K$_2$SnSe$_3$ [P$\bar{1}$], (001)-plane biaxial strain: -1.5%; r²SCAN; strain energy E$_s$ 1.178 meV/atom; ⟨σ$_∥$⟩ (tension positive) -0.371 GPa
PtTe [R$\bar{3}$m], (0001)-plane biaxial strain: -0.8%; optB88-vdW (remark: without LO-TO splitting); highest Γ-point phonon frequency 166 cm^-1 [measured: PtTe (R-3m): highest zone-centre phonon = 185.1 cm⁻¹ (film, Raman)]
Mo$_7$Ag [P4/mmm]; MACE-MPA-0 (machine-learned potential); volume per atom 16.0 Å³ per atom
ScAuO2 [R-3m], +1% biaxial strain in the (0001) plane; r²SCAN; length of lattice vector a 3.278 Å; cell parameter along the c axis 18.18 Å; D$_{calc}$ 8.066 g/cm^3; average nearest-neighbour interatomic distance 2.066 Å; shortest Au–X distance (X in the first shell) 2.043 Å; d$_{max}$ from Au to its first coordination shell 2.043 Å
ordered K$_{1.5}$Rb$_{0.5}$AuSb [Pm]; PBEsol; formation enthalpy -0.47 eV per atom
ZnWF6 [R-3]; r2SCAN+rVV10; electronic DOS in a window of about ±0.2 eV centered on the Fermi energy 1.673 states/eV per atom
Ga4N3As [Pmm2]; GFN1-xTB (tight binding); volume per atom 15.2 Å³ per atom
In$_5$PBi$_2$Sb$_2$ [R3m], in the Ga$_5$PBi$_2$Sb$_2$ lattice; PBEsol (remark: without LO-TO splitting); highest Γ-point phonon frequency 341 cm^-1
Gd$_2$AsO$_2$ [I4/mmm]; HSE06; bulk modulus B 78 GPa
AlV$_3$O$_6$ [R3]; PBEsol (remark: not the ground state); electronic DOS in a window of about ±0.2 eV centered on the Fermi energy 0.723 states/eV per atom; degree of spin polarisation around E$_F$ 88.11 %; G$_{VRH}$ 56.88 GPa; polycrystalline Young's modulus (Hill) 114.4 GPa; elastic constant C$_{11}$ 78.45 GPa; elastic constant C$_{12}$ 8.85 GPa
Cs4Zn2SnSi [Amm2]; r²SCAN; volume per atom 41.0 Å³ per atom
ordered Cs$_{0.5}$Rb$_{0.5}$CdBi [P4mm]; HSE06; calculated band gap 0.00 eV
rutile VO2 [P42/mnm], -0.75% biaxial strain in the (110) plane; r²SCAN; magnetization M 0.33 μB per atom
Li2NbBiO6 [R-3]; PBEsol; volume per atom 11.2 Å³ per atom
PbSi$_6$C [P$\bar{4}$2m]; r²SCAN; electronic DOS in a window of about ±0.2 eV centered on the Fermi energy 0.137 states/eV per atom
Ti$_2$VMo$_2$ [R$\bar{3}$m]; r2SCAN+SOC; formation enthalpy -0.07 eV per atom